{"compound": "MoSSe3W", "space_group": "Pmc21, orthorhombic", "system": "two-dimensional structure, thickness 1 layer", "method": "HSE06+D3", "energy of cleavage [J m-2]": 0.36}
{"compound": "Y2Pt4InGa", "space_group": "P-3m1", "system": "(10-10) surface, 7.7 Å film", "method": "DFT-PBEsol", "remark": "doubtful", "electronic DOS in a window of about ±0.2 eV centered on the Fermi energy [states/eV per atom]": 0.473}
{"compound": "InNbO3", "space_group": "R-3, rhombohedral", "method": "DFT-HSE06", "computed minimum direct band gap [eV]": 1.669}
{"compound": "O7P2Si", "space_group": "P21/c, monoclinic", "system": "Bi(Si) defect, 1 of 4 replaced", "method": "DFT-r2SCAN", "substitution energy E_sub [eV]": 7.28}
{"compound": "antifluorite CMg2", "system": "Ga(Mg) defect, 1 of 16 replaced", "method": "DFT-HSE06", "computed largest spacing between adjacent energy levels near the Fermi level [eV]": 1.298, "computed ε(lowest unoccupied) − ε(highest occupied) [eV]": 0.000}
{"compound": "Al2Ti", "space_group": "I41/amd, tetragonal", "system": "Li(Ti) defect, 1 of 8 replaced", "method": "DFT-HSE06", "substitution energy E_sub [eV]": 1.20}
{"compound": "(110)-oriented AgCa2In surface", "space_group": "Fm-3m, cubic", "system": "slab thickness = 10.5 Å", "method": "DFT (LDA)", "remark": "doubtful: it includes the strain energy of another functional's geometry", "surface formation energy [J m-2]": 0.75}
{"compound": "Pd2Y3", "space_group": "P4/mbm, tetragonal", "system": "neutral Pd(Y) defect (4-fold site), 30-atom supercell", "method": "DFT-r2SCAN", "electronic DOS in a window of about ±0.4 eV centered on the Fermi energy [states/eV per atom]": 0.873}
{"compound": "Ag2I6Te", "space_group": "P-31m, trigonal", "system": "two-dimensional structure, thickness 1 layer", "method": "r²SCAN+D3(BJ)", "ΔHf [eV/atom]": -0.37}
{"compound": "beta-InSe", "space_group": "P63/mmc, hexagonal", "system": "Cu(In) defect, 1 of 16 replaced", "experiment": "InSe (P63/mmc): band gap 1.34 eV (as the energy of the lowest free exciton, at 17 K, by optical absorption, on a single crystal)", "method": "DD-RSH-CAM", "computed largest spacing between adjacent energy levels near the Fermi level [eV]": 0.752, "computed ε(lowest unoccupied) − ε(highest occupied) [eV]": 0.752}
{"compound": "AlCoNiTa", "space_group": "F-43m, cubic", "system": "Zr(Ta) defect, 1 of 8 replaced", "method": "DFT (LDA)", "remark": "doubtful: it includes the strain energy of another functional's geometry", "substitution energy E_sub [eV]": -0.56}
{"compound": "orthorhombic MgSiN2", "space_group": "Pna21", "system": "Se substituting for N (site 1 of 2), 1 in 16", "experiment": "undoped MgSiN2 (Pna21): band gap 5.6 eV (X-ray emission and absorption)", "method": "SCAN", "computed largest spacing between adjacent energy levels near the Fermi level [eV]": 2.878, "computed ε(lowest unoccupied) − ε(highest occupied) [eV]": 1.057}
{"compound": "CdInSbSe", "space_group": "R3m", "method": "LAK", "remark": "doubtful: it includes the strain energy of another functional's geometry", "ΔHf [eV/atom]": -0.53}
{"compound": "(10-10)-oriented beta-Be3N2 surface", "system": "slab thickness = 7.4 Å", "method": "DFT-r2SCAN", "surface formation energy [J m-2]": 1.85}
{"compound": "Pd4Sb3SnSr2", "space_group": "P-4m2, tetragonal", "system": "neutral O(i) defect, 30-atom supercell", "method": "DFT-r2SCAN", "electronic DOS in a window of about ±0.4 eV centered on the Fermi energy [states/eV per atom]": 0.435}
{"compound": "(11-20)-oriented Br2HK surface", "space_group": "P63/mmc, hexagonal", "system": "slab thickness = 7.7 Å", "method": "r²SCAN+rVV10", "EA [eV]": 1.31}
{"compound": "ZrNbCN", "space_group": "P3m1", "system": "neutral Nb vacancy, 36-atom cell", "method": "DFT-PBEsol", "electronic DOS in a window of about ±0.4 eV centered on the Fermi energy [states/eV per atom]": 0.269}
{"compound": "Ge3Ni6Pt2Si5", "space_group": "Pm, monoclinic", "system": "neutral V(Si) defect (site 4 of 5), 32-atom simulation cell, with respect to the elemental phases", "method": "DFT-r2SCAN", "formation energy [eV]": 1.86}
{"compound": "Zr8C4N3O", "space_group": "R-3m", "system": "neutral Zr vacancy (next to 3 C and 3 N), 32-atom cell, from the pure elements", "method": "LAK", "remark": "doubtful: it includes the strain energy of another functional's geometry", "formation energy [eV]": 5.22}
{"compound": "La3RhSn2Zn3", "space_group": "P-62m, hexagonal", "method": "PBEsol+DMFT", "long-time d-shell moment in the paramagnet (maximum over sites) [Bohr magnetons]": 0.000, "largest unscreened (instantaneous) d-shell local moment [Bohr magnetons]": 1.152, "quasiparticle mass enhancement factor m*/mb": 1.010}
{"compound": "Ba2Cu2NbNdO8", "space_group": "P4/mmm, tetragonal", "system": "Sr(Ba) defect, 1 of 4 replaced", "method": "SevenNet-0 (machine-learned potential)", "substitution energy E_sub [eV]": 0.14}
{"compound": "MnCo3Al2", "space_group": "P4/mmm", "method": "DFT-r2SCAN", "bulk elastic modulus [GPa]": 177}
{"compound": "Pd2InS3", "space_group": "P-3m1", "system": "P substituting for S, 1 in 18", "method": "SCAN+rVV10", "remark": "doubtful: it includes the strain energy of another functional's geometry", "substitution energy E_sub [eV]": 0.33}
{"compound": "TaRh3", "space_group": "P63/mmc", "system": "(0001) surface, 8.8 Å film", "method": "DFT-r2SCAN", "surface formation energy [J m-2]": 2.56}